Calculations on Rh6Pd5 (P-1) with r²SCAN (remark: the magnetic order is undecided) yield a magnetic moment of 0.3 μB per atom.

With r²SCAN, we obtain for orthorhombic Dy3Co3Cu (Cmcm, No. 63) a mass per unit volume of 9.41 g/cm^3, an E_hull (compound itself excluded from the hull) of 32 meV atom⁻¹ and a total density of states (TDOS) at EF of 0.35 per eV per atom.

With r²SCAN, we obtain for rocksalt thorium monosulfide an atomic volume of 23 Å³ per atom. When ThS (Fm-3m) is measured, the volume is 22.93 Å³/atom (diffraction).

Calculations on hexagonal Ti2Be3Zn (P63/mmc, No. 194) with r²SCAN yield an atomic volume of 12 Å³ per atom.

Calculations on orthorhombic Pd4ZnSi (Pmc21, No. 26) with r²SCAN yield an atomic volume of 14 Å³ per atom.

With HSE, we obtain for monoclinic Tl3GdBr6 (C2, No. 5) a computed smallest valence-to-conduction band separation at the same k-point of 4.06 eV.

With r2SCAN+rVV10, we obtain for the (3 1 -1) face of monoclinic MnSnI4 (C2/m, No. 12) (remark: perhaps lowered by a distortion) a surface energy per unit area of 0.2 J m⁻².

Calculations on the (3 1 -1) face of monoclinic Dy3Sc2S7 (C2/m, No. 12) with r²SCAN yield a WF of 3.1 eV.

Calculations on HfPd2 (I4/mmm) with r2SCAN, from the elastic constants yield a compressional wave speed in the polycrystal of 4.24 km s⁻¹, a S-wave velocity VS of the polycrystalline aggregate of 1.85 km s⁻¹ and a ΘD (elastic) of 239 K.

With r²SCAN, we obtain for the (0 0 1) face of tetragonal BaMn2As2 (barium manganese arsenide) (I4/mmm, No. 139) a valence band maximum below the vacuum level of 1.4 eV.

Calculations on delta-chromium with OFR2 yield an atomic volume of 11 Å³ per atom. Experimentally, Cr (Im-3m) has a volume of 11.99 Å³/atom (diffraction).

Calculations on rhombohedral Zr5Ga2C3 (R-3m, No. 166) with GGA-PBEsol yield a magnetic moment of 0.0 μB per atom.